Task: estimate the DFT (LDA) result for diamond-cubic Ge (Fd$\bar{3}$m).
Answer: mean atomic volume 21.9 Å³/atom
When it is measured, the volume is 22.64 Å³/atom (298 K, diffraction).

Task: estimate the MACE-MPA-0 (machine-learned potential) result for AlFe$_{2}$BiO$_{6}$ (R3) (sheared by +2.4% between the [1$\bar{1}$00] and [0001] axes).
Answer: strain energy E$_{s}$ 1.127 meV/atom and shear stress τ 1.298 GPa

Q: What does SevenNet-0 (machine-learned potential) give for Ti$_{4}$ZrHfN$_{6}$ (C2/m)?
A: The B$_{0}$ is 264 GPa.

Q: What does DFT-PBE give for NiFeReTi (P4mm)?
A: The net magnetization is 0.36 μ_B/atom.